CdBiS2Cl (space group Pnma) was studied in HSE06@PBE, where its calculated band gap equals 2.89 eV.

Al4As3P (space group P-43m) was studied in HSEsol, where its calculated band gap equals 1.95 eV.

In experiments on bulk LuBi (Fm-3m), the band gap is 0 eV (metallic, no gap). Within DFT (LDA), the (001) surface of rock-salt LuBi (space group Fm-3m) (9.2 Å film) is found to have a calculated band gap of 0.00 eV.

GeSiO4 (space group P-421m) was studied in PBEsol+D3(BJ), where its calculated band gap equals 2.59 eV.

In the lab, Cs2SnCl6 (Fm-3m) shows a band gap of 3.9 eV (vacancy-ordered double perovskite). vacancy-ordered double perovskite Cs2SnCl6 (space group Fm-3m) was studied in HSE06@PBE, where its calculated band gap equals 3.99 eV.

Within DFT-PBE, Y3GaAlN5 (space group Cm) is found to have a calculated band gap of 0.98 eV.

Experimentally, HfO2 (phase not stated) has a band gap of 6.0 eV (gate dielectric). Within HSE06@PBE, anatase HfO2 (001) (10.5 Å film) is found to have a calculated band gap of 5.51 eV.

When bulk In2S3 (β, I41/amd) is measured, the band gap is 2.0 eV (direct). Within hybrid DFT (HSE06), ε-In2S3 (0001) (11.9 Å film) is found to have a calculated band gap of 1.74 eV.

Within AM05, a (001) film of Zr2N2O (about 8 Å thick (on the ordered crystal's own axes), with Se for the outermost O) is found to have a calculated band gap of 0.00 eV.

Within DFT-PBEsol, Y2GaInN4 (space group R-3m) is found to have a calculated band gap of 1.68 eV.

Experiment gives bulk Sb2Se3 (orthorhombic, Pnma) a band gap of 1.2 eV. Within HSE06+D3(BJ), a 2D sheet of rhombohedral Sb2Se3 (2 layers) (remark: doubtful: the step to a band edge, which was taken from another method's bands, may not hold here) is found to have a calculated band gap of 0.51 eV.

A film with its surfaces parallel to the (100) planes of MoTiSi2 (about 8 Å thick (on the ordered crystal's own axes), with Zr for the outermost Ti) was studied in DFT (r2SCAN), where its calculated band gap equals 0.00 eV.

Within DFT (LDA), tetragonal FeMnTe2 (space group P-4m2, #115) is found to have a calculated band gap of 0.00 eV.

Experimentally, LiInTe2 (chalcopyrite, I-42d) has a band gap of 1.46 eV. Within DFT-PBE, LiInTe2 (space group I4/mcm) is found to have a calculated band gap of 0.39 eV.

Within AM05, orthorhombic TiSiO4 (space group Cmmm, #65) is found to have a calculated band gap of 1.02 eV.

Within DFT-PBEsol, NaBaBi (space group P-62m) is found to have a calculated band gap of 0.38 eV.

Within PBE0@PBE, monoclinic SnGe2N4 (space group P21/m, #11) is found to have a calculated band gap of 2.90 eV.

monoclinic ordered Ga0.5Al1.5BAs3 (space group Cm, #8) was studied in DFT-PBE, where its calculated band gap equals 0.35 eV.

Experimentally, bulk TiCaO3 (Pnma) has a band gap of 3.3 eV (powder, diffuse reflectance). Within DFT-PBE, orthorhombic TiCaO3 (001) (5.3 Å film) is found to have a calculated band gap of 3.03 eV.

hexagonal WN2 (space group P-6m2, #187) was studied in DFT (r2SCAN), where its calculated band gap equals 1.25 eV.

monoclinic ZrHf5C3N3 (space group Cm, #8) was studied in DFT (LDA), where its calculated band gap equals 0.00 eV.

Measurements on bulk Co (phase not stated) find a band gap of 0 eV (a metal, no gap). Within DFT (LDA), cubic Co (001) (space group Fd-3m, #227) (7.6 Å film) is found to have a calculated band gap of 0.00 eV.

tetragonal MnTiSr2O6 (space group P4/mmm, #123) was studied in DFT (LDA) (remark: not the ground state), where its calculated band gap equals 0.00 eV.

Within HSE06@PBE, a 2D sheet of monoclinic ordered Mg0.5Zn0.5Cl2 (space group C2/m, #12) (2 layers) is found to have a calculated band gap of 5.98 eV.

triclinic SrCsI3 (space group P1, #1) was studied in HSE06@PBE, where its calculated band gap equals 4.54 eV.

In experiments on HgS (F-43m), the optical gap is 0.54 eV (film, absorption edge from transmission and reflection). Within hybrid DFT (HSE06), β-HgS (110) (space group F-43m, #216) (16.7 Å film) is found to have a calculated band gap of 1.04 eV.

tetragonal Sn2AgLi2 (001) (space group I41/amd, #141) (9.9 Å film) was studied in PBE+D3, where its calculated band gap equals 0.00 eV.

Within DFT (LDA), monoclinic SiGeN2O (space group Cc, #9) is found to have a calculated band gap of 3.59 eV.

As measured, C (Fd-3m) has a band gap of 5.6 eV (diamond, 0 K). Within HSE06@PBE, C (space group Fd-3m) is found to have a calculated band gap of 5.27 eV.

Experimentally, bulk InSbSe3 (Pnma) has a band gap of 0.92 eV (optical measurement). Within PBE+D3(BJ), a sheet of InSbSe3 (space group R3m) (1 layer) is found to have a calculated band gap of 0.74 eV.

Experiment gives NbFeSb (F-43m) a band gap of 0.41 eV (room-temperature FTIR reflectance). NbFeSb (space group F-43m) was studied in hybrid DFT (HSE06), where its calculated band gap equals 1.30 eV.

When Si0.5Ge0.5 (alloy, amorphous) is measured, the optical gap is 1.45 eV (film, hydrogenated a-Si,Ge:H, about 50 at.% Ge, glow discharge, Tauc plot). Within GFN1-xTB (tight binding), orthorhombic ordered Si0.5Ge0.5 (space group Cmc21, #36) is found to have a calculated band gap of 0.44 eV.